DFT results

r²SCAN+U run on rhombohedral Ac₂PdMnO₆ (space group R3̄, rhombohedral) finished: volume = 13.1 Å³/atom
r²SCAN run on orthorhombic Sn₂Li₇ (space group Cmmm, orthorhombic) finished: volume = 17.7 Å³/atom [experiment: volume 17.84 Å³/atom (diffraction)]
r²SCAN run on KBa4Nb3O12 (space group Im-3m), no spin finished: volume = 15.1 Å³/atom
r²SCAN+rVV10 run on triclinic InI₂Br (space group P1, triclinic) finished: volume = 36.7 Å³/atom
r²SCAN run on NaLiB2O4 (space group P21/c) finished: volume = 9.8 Å³/atom
r²SCAN+U run on BaNiSi2O6 (space group I4/mmm) finished: volume = 13.6 Å³/atom
r²SCAN+rVV10 run on cubic PtLi₂Te (space group F4̄3m, cubic) finished: volume = 16.2 Å³/atom
r²SCAN run on orthorhombic magnesium selenate (space group Cmcm, orthorhombic), no spin finished: volume = 12.1 Å³/atom
HSE06+D3 run on orthorhombic As₂Se₂S (space group Pmn2₁, orthorhombic) finished: volume = 23.7 Å³/atom
r²SCAN run on CrNi6Si (space group P4/mmm) finished: volume = 10.8 Å³/atom
r²SCAN run on tetragonal HoLiO₂ (space group I4₁/amd, tetragonal) finished: volume = 12.5 Å³/atom
r²SCAN run on triclinic Be₄Cl₃F₅ (space group P1, triclinic) finished: volume = 16.1 Å³/atom
r²SCAN run on rhombohedral RhPdKF₆ (space group R3, rhombohedral) finished: volume = 15.1 Å³/atom
r²SCAN+U+rVV10 run on monoclinic CrNa₂Cl₄ (space group P2₁/c, monoclinic) finished: volume = 22.0 Å³/atom [experiment: volume 22.69 Å³/atom (diffraction)]
GGA-PBE run on monoclinic EuKSiS₄ (space group P2₁, monoclinic) finished: volume = 26.6 Å³/atom [experiment: volume 24.64 Å³/atom (170 K, diffraction)]
r²SCAN+rVV10 run on tetragonal Tl₄OF₂ (space group I4̄2d, tetragonal) finished: volume = 23.4 Å³/atom
r²SCANh run on orthorhombic CuCaO₂Br (space group Cmcm, orthorhombic) finished: volume = 17.2 Å³/atom
HSE run on Mg3CrS4 (space group I4/mcm) finished: volume = 17.4 Å³/atom
r²SCAN run on trigonal ScTlS₂ (space group P3̄m1, trigonal) finished: volume = 23.6 Å³/atom
r²SCAN+D4 run on triclinic P₄S₁₆ (space group P1̄, triclinic) finished: volume = 26.3 Å³/atom
HSEsol run on tetragonal silver tetraiodozincate (space group I4̄2m, tetragonal) finished: volume = 35.6 Å³/atom
r²SCAN run on trigonal AlZnNi₂ (space group P3̄m1, trigonal) finished: volume = 11.7 Å³/atom
r²SCAN run on orthorhombic ZrCa₂O₄ (space group Cmc2₁, orthorhombic) finished: volume = 13.2 Å³/atom
HSEsol run on tetragonal Zn₂MgP₂ (space group P4₂/nmc, tetragonal) finished: volume = 19.1 Å³/atom
GGA-PBE run on hexagonal CuYSi (space group P6₃/mmc, hexagonal) finished: volume = 18.7 Å³/atom [experiment: volume 18.49 Å³/atom (diffraction)]
r²SCAN run on Li2In2SnSi (space group I-42d) finished: volume = 22.6 Å³/atom
r²SCAN run on rhombohedral Pt₂Li₅ (space group R3̄m, rhombohedral) finished: volume = 13.7 Å³/atom
r²SCAN run on monoclinic Zn₃Co₅La₁₁ (space group Cm, monoclinic) finished: volume = 26.2 Å³/atom
r²SCAN run on NiPt6Si (space group Fm-3m) finished: volume = 14.4 Å³/atom
r²SCAN+rVV10 run on CsTeSe3 (space group P21/c) finished: volume = 33.6 Å³/atom
r²SCAN+U run on triclinic Cs₄Mo₂O₉ (space group P1, triclinic), no spin finished: volume = 22.5 Å³/atom
r²SCAN+rVV10 run on monoclinic Th₂HgN₂S₂ (space group C2/m, monoclinic) finished: volume = 20.4 Å³/atom